Calculated properties

crystal; space group; case; observed; method; result
rhombohedral CaTiTa3V2Co2Ru4Sb7; R3m, No. 160; -; -; DFT-r2SCAN; bulk elastic modulus 123 GPa
hexagonal ScTi2B6; P6/mmm, No. 191; -; -; DFT-r2SCAN; volume 9.0 Å^3/atom
monoclinic HgGaAlGeAs4; Pc, No. 7; -; -; HSE06, with r2SCAN's spin-orbit correction; computed bandgap of the photodiode absorber 0.82 eV
monoclinic La2Ti3O9; P2_1/m, No. 11; gap: own, wavelength: 589, thickness: 500; -; r2SCAN with independent particles and r2SCANh's gap; "spread in the absorption edge across light polarizations 0.02 eV; absorption coefficient at 589 nm 0.00 per μm; maximum theoretical power conversion efficiency (PCE) of a solar absorber layer 500 nm thick 0.3 %; high-frequency dielectric constant ε∞ in the independent-particle approximation 5.24; Abbe value 18.3"
tetragonal RbMn8As4Te2; I4/mmm, No. 139; -; -; DFT-r2SCAN; volume 23.7 Å^3/atom
β-NbON; -; -; NbON (P21/c): band gap = 2.1 eV (film), optical gap = 2.1 eV (at an unstated temperature, on a film); DFT-HSE06; "computed min. direct gap 2.94 eV; bandgap calculated with spin–orbit coupling (SOC) 2.81 eV; density 6.45 g cm⁻³; signed distance to the hull of all other phases (positive above) -24 meV per atom"
C54 TiSi2; Fddd; -; density = 4.13 g/cm³ (pycnometry); DFT-r2SCAN; "density 4.12 g cm⁻³; signed distance to the hull of all other phases (positive above) 23 meV per atom; atomization energy per atom 5.20 eV atom⁻¹; density of states at the Fermi energy 0.35 per eV per atom"
cubic Na4Zn3V3O12Cl; P-43n, No. 218; -; -; DFT-r2SCAN; computed band gap 3.80 eV
tetragonal AgZn2InTe4; I-42m, No. 121; temperature: 300; -; r2SCAN+rVV10; "highest principal lattice thermal conductivity (LTC) at 300 K from an r2SCAN phonon BTE calculation 3.85 W m-1 K-1; isotropic average of the lattice thermal conductivity tensor at 300 K without isotopic disorder (phonon Boltzmann equation, r2SCAN meta-GGA) 3.70 W m-1 K-1; Γ_4ph/Γ_total of heat-carrying phonons at 300 K (r2SCAN, BTE) 22.9 %; phonon MFP at 50% of cumulative κL at 300 K from the Boltzmann transport equation with r2SCAN 99.7 nm; r2SCAN-BTE κl ∥ a at 300 K 3.85 W m-1 K-1; BTE-calculated b-direction phonon thermal conductivity κph at 300 K in r2SCAN 3.85 W m-1 K-1"
hexagonal ScTcC2; P6_3/mmc, No. 194; -; -; DFT-r2SCAN; volume 10.7 Å^3/atom
Sn2SbTe3; P-3m1; -; -; DFT-r2SCAN; formation energy per atom -0.11 eV atom⁻¹
tetragonal Be2SnGeP4; P-4m2, No. 115; -; -; DFT-r2SCAN; "rigidity modulus 61 GPa; Young's modulus 148 GPa"
trigonal Cu2ZnGaSi2P3S3; P3_1, No. 144; -; -; r2SCAN+rVV10; bulk elastic modulus 95 GPa
Fe7Co2; P-3m1; -; -; DFT-r2SCAN; "density 8.19 g cm⁻³; signed distance to the hull of all other phases (positive above) 11 meV per atom; atomization energy per atom 4.79 eV atom⁻¹; density of states at the Fermi energy 0.33 per eV per atom"
orthorhombic ZnAlON; Pna2_1, No. 33; -; -; DFT-r2SCAN; computed min. direct gap 2.67 eV
tetragonal In2BiP; I-42d, No. 122; -; -; DFT-r2SCAN; "hyperbolic window width ΔE 0.00 eV; C* 4; L* value 70; a* (+ red, − green) 2; yellowness (b*) 3; solar absorptivity of a planar surface 59 %"